DFT results

[r2SCAN] ordered Sn0.75Si0.25O2 in C2/m: lattice constant a = 9.118 Å, lattice constant b = 6.165 Å, lattice constant c = 4.668 Å, density = 6.482 g/cm³, mean distance to the nearest neighbour = 1.899 Å, β of the conventional cell = 90.08 °
[PET-OMat-S (machine-learned potential)] ZrHfGeN in R3m, +3% uniaxial strain along [0001], other dimensions held: energy relative to the unstrained cell = 8.433 meV/atom, uniaxial stress, positive in tension = 5.507 GPa
[GFN1-xTB (tight binding)] NbWS4 in P-6m2, (0001) plane strained biaxially by +1%: volume = 17.1 Å³ per atom
[PBEsol] ordered GaP0.25Sb0.75 in Pmm2: formation energy = -0.16 eV per atom
[LDA+SOC] Al3P2Sb in P3m1, at the lattice parameters of Ga3P2Sb (remark: doubtful: the gap is so narrow that the bands may be crossed or inverted): computed band gap = 0.08 eV
[r2SCANh] CuAu-ordered In0.5Ga0.5P: computed smallest direct gap = 1.955 eV [lab value: In0.5Ga0.5P (alloy, F-43m): band gap = 1.98 eV]
[WC] ZrSiO4 in R-3m, under an applied pressure of 6 GPa: volume = 21.5 Å³ per atom [lab value: ZrSiO4 (I41/amd) at ambient pressure: volume = 10.99 Å³/atom (diffraction)]
[r2SCAN+rVV10] orthorhombic SiSe2 in Ibam, (100) plane strained biaxially by +0.5%: hole mass (harmonic mean over directions) = 1.286 m_e
[optB88-vdW] Sc2CoNbO6 in C2/m: net magnetic moment = 0.20 μB per atom
[PBEsol] PtPdSi2 in Pmc21, (001) plane strained biaxially by +3%, remaining dimensions unchanged: density of states within about 0.2 eV of the Fermi level = 0.268 states/eV per atom, mean in-plane stress, positive in tension = 10.39 GPa
[SevenNet-0 (machine-learned potential)] CoCl2, 2D sheet, uniaxial strain ε_xx = +0.75%, x ∥ shortest lattice vector (remark: without LO-TO splitting): highest zone-center phonon frequency = 226 cm⁻¹
[AM05] B2 MnAu, (111) plane strained biaxially by +1.5% (remark: doubtful: differences from other cells or methods may come from unequal k-meshes, smearings or other settings): largest spin moment on one atom = 3.929 μB [lab value: unstrained MnAu (CsCl type, tetragonally distorted at room temperature, P4/mmm): ordered moment = 4.6 μB (for Mn, extrapolated to 0 K)]
[PBEsol] HfRhGe in P-62m: density of states within about 0.2 eV of the Fermi level = 0.643 states/eV per atom
[PET-OMat-S (machine-learned potential)] Fe3PtNi2 in C2/m: formation energy = -0.13 eV per atom
[LDA] Rb4RuS4 in P-43m (remark: doubtful: it includes the strain energy of another functional's geometry): formation energy = -0.79 eV per atom
[PBE] Zr5NbN6 in P-3m1, at the lattice parameters of Ti5NbN6: density of states within about 0.4 eV of the Fermi level = 0.285 states/eV per atom
[SCAN] ThCr2Si2-type LuIr2Si2 in I4/mmm: volume = 15.6 Å³ per atom
[PBE] AuIn2Sn2 in C2/m: shortest distance from Au to its first shell of neighbours = 2.968 Å, longest distance from Au to its first shell of neighbours = 3.367 Å
[vdW-DF] FeSbSe4, 2D sheet (remark: not the ground state): computed band gap = 0.00 eV
[r2SCAN] KSn2Br5 in I4/mcm: volume = 32.4 Å³ per atom
[r2SCAN] InGa5N6 in Cm, +1% uniaxial strain along [001]: mean electron effective mass = 0.15 electron masses
[PBE+U] Fe2B2O5 in P-1: net magnetic moment = 0.44 μB per atom
[HSE06] PTeSbSe2, 2D sheet, at the lattice parameters of PTeAsSe2 (remark: doubtful): electron affinity = 4.17 eV
[PBE+D3(BJ)] CdI2-type HfS2, (0001) plane strained biaxially by +1.6%: volume = 22.1 Å³ per atom